DFT results

wurtzite-stannite Cu2CdSiSe4, uniaxially strained by +3% along [010] by LDA → calculated band gap 0.25 eV
niobium cadmium chloride (NbCdCl4) (C2/m) by HSE06+D3(BJ) → calculated band gap 0.00 eV
AlTeS (Cmcm), under 4.5 GPa pressure by r2SCAN → calculated band gap 0.00 eV
VClBr3 (Pmn2_1), under 3 GPa pressure by sX-LDA → calculated band gap 1.61 eV
rock-salt AlN, under biaxial strain of -3% in the (110) plane by B1WC → calculated band gap 5.36 eV; vs lab value: unstrained AlN (hexagonal, P63mc): band gap = 6.0 eV
MgSn8 intermetallic (I4/mmm), in the unit cell of MgIn8 by HSE12s → calculated band gap 0.00 eV
AuCu2Sn (P3m1) by HSE06 → calculated band gap 0.00 eV
In4GaP4Sb (Imm2), under 3 GPa pressure by N12-SX → calculated band gap 1.19 eV
cesium sodium indium hydride (Cs2NaInH6) (Fm-3m), under 1.5 GPa pressure by TPSSh → calculated band gap 2.38 eV
1T-PdSe2 (P-3m1), +2.25% shear strain between [0001] and [1-100] by HISS → calculated band gap 0.00 eV; vs lab value: unstrained PdSe2 (layered pentagonal, Pbca): band gap = 0.49 eV (300 K, photoconductor spectral response)
wurtzite BeO (P6_3mc), uniaxially strained by -1.5% along [0001] by B3PW91 → calculated band gap 9.89 eV; vs lab value: unstrained BeO (P63mc): band gap = 10.4 eV
Pd2AuZn6 intermetallic (P-62m) by HSEsol+SOC → calculated band gap 0.00 eV
La2Br4ICl (Amm2), shear strain of +1.2% between the [010] and [100] directions by LDA → calculated band gap 2.29 eV
BaSbAsBi (Cm) by HSE06 → calculated band gap 0.36 eV
silver mercury indium sulfide (AgHg2InS4) (I-42m) by HSE06 → calculated band gap 0.92 eV
Ca3GeO5 (P-43m), in the unit cell of Sr3GeO5 by DD-PBE0 → calculated band gap 4.79 eV